Computed values

Formula, Symmetry, Functional, Volume [Å³/atom], measured
Cu₄PbPt₈, I4/mmm, r2SCAN meta-GGA, 15.2, -
BaYGe, Pnma, r2SCAN meta-GGA, 31.6, -
Ba₄O₃, Cmcm, r2SCAN meta-GGA, 23.5, -
Co₇Mn, Fm3̄m, r2SCAN meta-GGA, 11.2, -
Ir, P63/mmc, r2SCAN meta-GGA, 14.2, Ir (Fm-3m): volume = 14.15 Å³/atom (diffraction)
FeOs₂Sb, Fm3̄m, r2SCAN meta-GGA, 15.1, -
Cl₂NbS₂, C2/m, r2SCAN+D4, 22.0, volume = 21.75 Å³/atom (diffraction)
AlN₄NaZr₂, Cmcm, r2SCAN+rVV10, 12.8, -